{"formula": "ordered Cd0.5Mg0.5S0.5Se0.5", "sg": "P-4m2, tetragonal", "xc": "r2SCAN meta-GGA", "volume [Å³/atom]": 25.7}
{"formula": "ordered CdSe0.5S0.5", "sg": "P3m1, trigonal", "case": "superlattice, 4/4 stacking", "xc": "DFT (PBEsol)", "remark": "doubtful: the k-mesh, or the interpolation on it, may be too coarse", "mean lattice thermal conductivity at 300 K [W/(m K)]": 5.237, "lattice thermal conductivity across the c axis at 300 K [W/(m K)]": 5.598, "lattice thermal conductivity along the c axis at 300 K [W/(m K)]": 4.513, "mean lattice thermal conductivity at 300 K with a single isotope of each element [W/(m K)]": 5.375}
{"formula": "SrAu2Zn", "sg": "R-3m", "xc": "HSE06 hybrid DFT", "volume [Å³/atom]": 24.0}
{"formula": "Ge2LaMgPt", "sg": "I-4m2, tetragonal", "xc": "OFR2", "volume [Å³/atom]": 19.6}
{"formula": "Al4RhSi2Sr", "sg": "P4/mmm, tetragonal", "xc": "DFT (PBEsol)", "formation energy [eV/atom]": -0.55}
{"formula": "Ba2O6TaTi", "sg": "P4/mmm, tetragonal", "xc": "DFT (PBEsol)", "elastic constant C33 [GPa]": 328.7, "elastic constant C44 [GPa]": 102.2, "Poisson's ratio (Hill average)": 0.249, "longitudinal speed of sound in a polycrystal [km/s]": 6.591, "transverse speed of sound in a polycrystal [km/s]": 3.812, "elastic Debye temperature [K]": 534.6}
{"formula": "C4Ca3Co", "sg": "C2/m, monoclinic", "xc": "DFT-LDA", "volume [Å³/atom]": 14.4}
{"formula": "Sr6AlFeO2", "sg": "Fm-3m", "case": "-1.5% uniaxial strain along [111]", "xc": "r2SCAN meta-GGA", "remark": "doubtful", "lowest optical phonon at the zone centre (negative if imaginary) [cm⁻¹]": -33.12}
{"formula": "rock-salt BaO", "sg": "Fm-3m", "case": "-0.5% biaxial strain in the (001) plane", "xc": "DFT-LDA", "volume [Å³/atom]": 20.2}
{"formula": "Al4Se3S2", "sg": "C2/m", "xc": "DFT-LDA", "density of states within about 0.2 eV of the Fermi level [states/eV per atom]": 0.224}
{"formula": "Cd4Mg2SSeTe4", "sg": "C2, monoclinic", "xc": "PBEsol0+SOC", "volume [Å³/atom]": 27.3}
{"formula": "Ba2Br3H3O3Sr", "sg": "R3, rhombohedral", "case": "+2% [11-20] uniaxial strain", "xc": "BEEF-vdW", "computed smallest direct gap [eV]": 4.394}
{"formula": "Au2SbSe", "sg": "Cm, monoclinic", "xc": "DFT (PBEsol)", "density of states within about 0.4 eV of the Fermi level [states/eV per atom]": 0.379, "highest zone-centre vibration of the computed cell [cm⁻¹]": 154.6}
{"formula": "Nb3Fe3Ni3InGa2", "sg": "Imm2", "xc": "HSE06 hybrid DFT", "computed band gap [eV]": 0.00}
{"formula": "GeMg2", "sg": "P4/nmm, tetragonal", "xc": "r2SCAN meta-GGA", "computed band gap [eV]": 0.00, "experiment": "GeMg2 (CaF2 type, Fm-3m): band gap 0.57 eV (indirect, optical)"}
{"formula": "TeZn", "sg": "F-43m, cubic", "xc": "r2SCAN meta-GGA", "mean lattice thermal conductivity at 300 K [W/(m K)]": 21.12, "mean lattice thermal conductivity at 300 K with a single isotope of each element [W/(m K)]": 22.11, "experiment": "thermal conductivity 18 W/(m K) (300 K)"}